Computed values

According to r2SCAN, LiMn$_2$Ge [No. 129] has a volume of 14.5 Å³/atom. According to r2SCAN+U, Li4MnFe3O8 [P-1] has a volume of 9.1 Å³/atom. At the r2SCAN+rVV10 level, B$_7$O$_9$F$_3$ [No. 1] (treated as non-magnetic) shows a volume of 11.6 Å³/atom. At the PBE level, Zr4Ni5Sn4 [P-43m] shows a volume of 18.3 Å³/atom. According to r2SCAN, KNiO$_2$ [No. 15] has a volume of 17.8 Å³/atom. At the r2SCAN level, BaEu2ZnO5 [Immm] shows a volume of 14.5 Å³/atom. As measured, BaEu2ZnO5 (Pnma) has a volume of 14.48 Å³/atom (diffraction). According to HSE06, sodium thorium fluoride (Na2ThF6) [#189] has a volume of 13.3 Å³/atom. According to r2SCAN, ZnIr2S4 [Fd-3m] has a volume of 17.8 Å³/atom. According to HSE06, CsCu$_5$Se$_3$ [No. 51] has a volume of 21.4 Å³/atom. Experimentally, it has a volume of 20.49 Å³/atom (300 K, diffraction). At the r2SCAN level, RbAlW$_2$O$_8$ [No. 164] shows a volume of 16.8 Å³/atom. According to r2SCAN, La3TiP5 [P63/mcm] has a volume of 21.5 Å³/atom. At the r2SCAN level, Hf$_5$TaGa$_4$ [No. 83] shows a volume of 18.6 Å³/atom.